Simulation summary

* B2 FeCo in Pm-3m: r²SCAN bulk modulus K 197 GPa [measured: bulk modulus = 188 GPa (300 K)]
* CsCl-type ruthenium monosilicide in Pm-3m, #221: SevenNet-l3i5 (machine-learned potential) bulk modulus K 278 GPa
* Hg2Zn6S7Se in P3m1, #156: SevenNet-0 (machine-learned potential) bulk modulus K 61 GPa
* barium disulfide in C2/c, #15: r²SCAN bulk modulus K 38 GPa
* AsSbSeTe2 in R3m: MACE-MPA-0+D3(BJ) (machine-learned potential) bulk modulus K 25 GPa
* Ta2HfSi6 in C222, #21: PET-OMAD-S (machine-learned potential) bulk modulus K 164 GPa
* CdHgZnTe3 in P3m1, #156: r²SCAN bulk modulus K 43 GPa
* WRuSi in P-62m: PET-OMat-S (machine-learned potential) bulk modulus K 258 GPa
* CaMg2As2 in P-3m1, #164: PBEsol bulk modulus K 53 GPa
* PtCo2Si6 in Immm, #71: SevenNet-l3i5 (machine-learned potential) bulk modulus K 152 GPa
* SnSi5 in I-4m2, #119: PBEsol bulk modulus K 82 GPa
* In2PAs in P-4m2, #115: PBE bulk modulus K 54 GPa
* AuGaAl in F-43m, #216: PBEsol bulk modulus K 107 GPa
* face-centered cubic gold: PBE bulk modulus K 147 GPa [measured: bulk modulus = 167 GPa (fcc, ultrasonic)]
* PSN in Amm2, #38, on the lattice of Pb2InNbO6: MACE-MPA-0 (machine-learned potential) bulk modulus K 68 GPa
* WMoS2Se2 in P-6m2: PET-OMAD-S+D3(BJ) (machine-learned potential) bulk modulus K 79 GPa
* CdHgCl4 in C2/m: PET-OMAD-S+D3(BJ) (machine-learned potential) bulk modulus K 25 GPa
* CsInS2 in I4/mcm, #140: MACE-MPA-0 (machine-learned potential) bulk modulus K 20 GPa
* CuNi7 in Fm-3m: EAM (force field) bulk modulus K 175 GPa
* Fe2MnNiB2 in Fmm2, #42: PET-OMat-S (machine-learned potential) bulk modulus K 224 GPa
* Cd2HgSSe2 in I-4m2, #119: revPBE+D3(BJ) bulk modulus K 54 GPa
* disodium tin trioxide in Cmcm, #63: MACE-MPA-0 (machine-learned potential) bulk modulus K 53 GPa
* CSiO4 in F-43m, #216: MACE-MPA-0 (machine-learned potential) bulk modulus K 184 GPa
* fcc copper: MACE-MPA-0 (machine-learned potential) bulk modulus K 131 GPa [measured: bulk modulus = 140 GPa (293 K, soft)]